Simulation summary

crystal	symmetry	method	V/N [Å^3/atom]	experimental value
titanium aluminum chloride (TiAlCl6)	R-3, No. 148	MACE-MPA-0 (machine-learned potential)	22.6	-
sodium copper fluoride (Na2CuF4)	P21/c, No. 14	PBEsol	12.3	volume = 12.26 Å³/atom (diffraction)
Y4Ni3Ga intermetallic	Pmm2, No. 25	PBEsol	20.2	-
Sr2Ga2Al intermetallic	C2/m, No. 12	PBEsol	25.9	-
TaRb3Se2Po2	Fmm2, No. 42	PBEsol	40.1	-
CaRhSn2 intermetallic	P21/m, No. 11	PET-OMat-S (machine-learned potential)	22.9	-
lanthanum antimonide (LaSb2)	P4/nmm, No. 129	PET-MAD-S 1.6 (machine-learned potential)	30.6	-
Mo4Cr	I4/m	PET-OMat-S (machine-learned potential)	15.0	-
W3Mo2Ge2Si8	C2/m	PET-OMAD-S (machine-learned potential)	13.6	-
hafnium niobium tungsten silicide (HfNb2WSi2)	Fmm2, No. 42	PBEsol	16.0	-
SnC3Si12	Fmm2	PET-MAD-S 1.6 (machine-learned potential)	16.4	-
Mg2GeO4	Fd-3m	r²SCAN	10.0	volume = 10.01 Å³/atom (diffraction)
ZrPdIn2 intermetallic	P4/mmm, No. 123	PET-OMat-S (machine-learned potential)	20.1	-
InTi4N2Se	Amm2, No. 38	PBEsol	13.4	-
antiferrodistortive TiSrO3	-	HSE06	11.8	volume = 11.84 Å³/atom (diffraction)
Mg2Hg2SeTe3	Cm	PET-OMat-S (machine-learned potential)	34.1	-
yttrium scandium antimonide (YScSb)	P4/nmm, No. 129	r²SCAN	25.6	-
MnNi2Ga3 intermetallic	P4/mmm, No. 123	PET-OMat-S (machine-learned potential)	12.6	-
Ta3Sr3BaNaO12	R-3m, No. 166	HSE06	13.6	-
ScTi3AsP	Amm2	PBEsol	15.8	-
Au3Cu intermetallic	I4/mmm, No. 139	MACE-MPA-0 (machine-learned potential)	16.7	Au3Cu (Pm-3m): volume = 15.58 Å³/atom (diffraction)
copper aluminum telluride (Cu3AlTe4)	I-42m, No. 121	PET-OMat-S (machine-learned potential)	26.7	-
Cs2MnBr6	Fm-3m	r²SCAN	34.5	-
CaNi2Cu4 intermetallic	I4/mmm, No. 139	MACE-MPA-0 (machine-learned potential)	13.9	-
CrRu8 intermetallic	I4/mmm, No. 139	PBEsol	13.2	-
MoIr4Cu3Al4 intermetallic	C2, No. 5	r²SCAN	13.7	-
Pb2Ti4O9Cl2	C2/m	LDA	13.9	-
ZrIrNiAl intermetallic	F-43m, No. 216	PBEsol	14.9	-
calcium vanadium oxide (CaV2O5)	Cmcm, No. 63	HSE06	14.4	-
Pt5Au4 intermetallic	I4/mmm, No. 139	PBEsol	15.9	-
Pd5AuCu8 intermetallic	Amm2, No. 38	r²SCAN	13.2	-
niobium carbide (Nb3C2)	P4/mbm, No. 127	HSE06	11.9	-